- AlZn₂SrSi (Imm2), on the lattice of CaZn2AlSi: r²SCAN density of states within about 0.2 eV of the Fermi level 0.196 states/eV per atom, Drude plasma energy (mean over directions) 4.586 eV, resistivity times mean free path, ρλ (mean over directions) 20.95 10⁻¹⁶ Ω m²
- B2 AlRu (Pm-3m), -1.5% biaxial strain in the (110) plane: LDA (remark: without LO-TO splitting) highest zone-center phonon 359 cm⁻¹
- ZrSnCl₆ (R-3), on the lattice of SnZrBr6: HSEsol lowest optical phonon at the zone centre (negative if imaginary) -39.62 cm⁻¹
- LuNaSb₂O₆ (R3), on the lattice of NaLuBi2O6: WC calculated smallest direct gap 1.128 eV
- NiVLa₂O₆ (R-3): HSE06 (remark: not the ground state) largest spin moment on one atom 1.726 μB
- RuIr2Cu (P4/mmm): HSEsol lowest optical phonon at the zone centre (negative if imaginary) 120.5 cm⁻¹
- ThCr2Si2-type Rh₂SrAs₂: CHGNet 0.3.0 (machine-learned potential) (remark: without LO-TO splitting) highest zone-center phonon 220 cm⁻¹
- delafossite CuYO₂ (R-3m), +1% uniaxial strain along [11-20]: r²SCAN+D3(BJ) energy relative to the unstrained cell 0.718 meV/atom, uniaxial stress, positive in tension 1.513 GPa
- Ga₂SbBi (I-42d): PBEsol volume 30.1 Å³ per atom
- K2SnMg2Te4 (C2/m), on the lattice of Tl2SnMg2Te4: MS1 calculated smallest direct gap 1.264 eV
- ScAsS₃Se (P1), on the lattice of GaAsS3Se: DD-RSH-CAM calculated smallest direct gap 2.774 eV
- HgCdMg₂Te₄ (P3m1), -2% biaxial strain in the (0001) plane: SevenNet-l3i5+D3(BJ) (machine-learned potential) (remark: without LO-TO splitting) highest zone-center phonon 252 cm⁻¹
- Ni₂W (Immm), +2% biaxial strain in the (001) plane: PBEsol density of states within about 0.2 eV of the Fermi level 0.620 states/eV per atom, mean Fermi velocity 4.185 10⁵ m/s, energy relative to the unstrained cell 15.30 meV/atom, mean in-plane stress, positive in tension 9.909 GPa
- beta-MoGe2 (I4/mmm), +4.5% shear strain between [001] and [100]: PET-MAD-S 1.6 (machine-learned potential) lowest optical phonon at the zone centre (negative if imaginary) 170.9 cm⁻¹
- Sn₂Y₂La₂O (I4/mmm): PBEsol lowest optical phonon at the zone centre (negative if imaginary) 67.03 cm⁻¹, resistivity from phonons at 300 K (in the basal plane) 104.3 μΩ cm, resistivity from phonons at 300 K (along c) 121.5 μΩ cm, electron-phonon coupling constant λ 0.459, electrons' mean free path at 300 K 2.470 nm
- ordered CdS₀.₂₅Se₀.₇₅ (R3m), +1% biaxial strain in the (0001) plane: PET-OMat-S (machine-learned potential) (remark: without LO-TO splitting) highest zone-center phonon 254 cm⁻¹
- AlGaScN₃ (I4mm), +4.5% biaxial strain in the (110) plane: PBEsol (remark: without LO-TO splitting) highest zone-center phonon 650 cm⁻¹
- AlAsO₄ (I-4): PBEsol shear modulus (Hill average) 17.66 GPa, Young's modulus (Hill average) 41.64 GPa, elastic constant C11 55.03 GPa, elastic constant C12 -11.48 GPa, elastic constant C13 16.68 GPa
- In5AlP4As2 (P3m1), +2.4% biaxial strain in the (0001) plane, other dimensions held: GFN1-xTB (tight binding) (remark: without LO-TO splitting) highest zone-center phonon 387 cm⁻¹
- rhombohedral TiBaO₃, at 8 GPa: vdW-DF-cx calculated band gap 1.88 eV; vs lab value: TiBaO3 (P4mm): band gap 3.2 eV (undoped)
- AgAuHf (I4mm): PBEsol formation energy -0.35 eV per atom
- Sn₃Pb₇ (C2/m): vdW-DF-cx density of states within about 0.2 eV of the Fermi level 0.496 states/eV per atom
- ZnIn2SnSb4 (I-42m): PBEsol shear modulus (Hill average) 21.91 GPa, Young's modulus (Hill average) 56.52 GPa, elastic constant C11 64.11 GPa, elastic constant C12 35.05 GPa, elastic constant C13 35.03 GPa, elastic constant C33 65.32 GPa
- anatase (TiO₂): GFN1-xTB (tight binding) volume 10.2 Å³ per atom; vs lab value: volume 11.35 Å³/atom (298 K, diffraction)
- RaBaTe₆ (P-4): r²SCAN formation energy -1.05 eV per atom
- NaAsS₂ (C2/c): PBEsol (remark: without LO-TO splitting) highest zone-center phonon 352 cm⁻¹
- WCu4 (C2/m): PBEsol calculated band gap 0.00 eV
- Co₂NiFeZr₈ (P422): PBEsol bulk modulus 122 GPa
- ordered In₀.₅Al₀.₅S (Cc): PBEsol volume 23.0 Å³ per atom
- Ta2Sn (I4/mmm): r²SCAN+rVV10 volume 18.9 Å³ per atom
- V5Ni (Cmmm), at 6 GPa: r²SCAN lowest optical phonon at the zone centre (negative if imaginary) 148.5 cm⁻¹
- TiSiC₂ (P6₃mc): PBEsol bulk modulus 187 GPa